crystal  symmetry  lab value  theory  remark  result
Mn2ZnCl6  C2/c  -  r2SCAN+U+rVV10  -  mean Bader charge (Zn) 1.19 e; mean Bader charge (Mn) 1.45 e; mean Bader charge (Cl) -0.68 e
La4MgTi3O12  P-1  -  HSE06  -  calculated least direct gap 1.60 eV
C16H8Cl2N2O2S2  P-1  -  r2SCAN+rVV10  -  quadrupole coupling size (N) 2.98 MHz; highest NQR line (N) 2.62 MHz; field gradient Vzz (S) -19.7 ×10²¹ V/m²; field gradient's asymmetry (S) 0.99; quadrupole coupling size (S) 33.0 MHz; highest NQR line (S) 19.0 MHz
Lu5Si3B  P6_3/mcm  -  r²SCAN  -  unscreened plasma energy of free electrons 2.56 eV; least unscreened plasma energy over polarisations 2.00 eV; lowest plasmon 15.75 eV; sunlight absorbed by an opaque piece 47 %; daylight through a 10 nm film 28 %; width of hyperbolic range 0.00 eV
Al3Cu2La  Cmcm  -  r²SCAN  -  colour CIELAB (L*) 80; colour CIELAB (a*) 2; colour CIELAB (b*) 0.00; colour CIELAB (C*) 2
Ga2Cu3Y2  C2/m  -  r²SCAN  -  elastic constant (C11) 148 GPa; elastic constant (C12) 68.9 GPa; elastic constant (C13) 46.8 GPa; elastic constant (C22) 152 GPa; elastic constant (C23) 62.2 GPa; elastic constant (C33) 166 GPa
Ga2In5Sc4  P2/m  -  r²SCAN  -  nearest neighbours (Ga–Ga) 2.58 Å; nearest neighbours (In–Ga) 2.86 Å; nearest neighbours (Sc–Ga) 2.87 Å; nearest neighbours (In–In) 2.99 Å
Zr4PTe5  C2/m  -  r2SCAN+rVV10  -  elastic constant (C46) -5.5 GPa
AlGa2Zr  P4/mmm  -  r²SCAN  -  mean Bader basin volume (Zr) 15.3 Å³; mean Bader basin volume (Ga) 19.0 Å³; mean Bader basin volume (Al) 14.7 Å³
Na3Cl  P4/mmm  -  r2SCAN+rVV10  elastically unstable  density 1.50 g/cm³
ScCu2Bi2O4Te2  I4/mmm  -  r2SCAN+rVV10  -  mean interband ε2 from 800 to 2500 nm 3.9
ordered Hf0.5Zr4.5Al  P4/mmm  -  r²SCAN  -  reflectance (450 nm) 54 %; reflectance (550 nm) 58 %; reflectance (633 nm) 60 %; reflectance (650 nm) 60 %
Ni4Zr3Sb4  I-42m  -  HSE06  -  calculated band gap 0.85 eV
C4H6BF4LiO2  P2_12_12_1  volume 10.28 Å³/atom (110 K, diffraction)  r2SCAN+rVV10  -  volume 9.5 Å³ per atom
Cr23C6-type Al3Co20B6  -  -  r²SCAN  -  elastic constant (C11) 333 GPa; elastic constant (C12) 168 GPa; elastic constant (C44) 131 GPa
RuRbTeO6  P312  -  r²SCAN  -  volume 16.6 Å³ per atom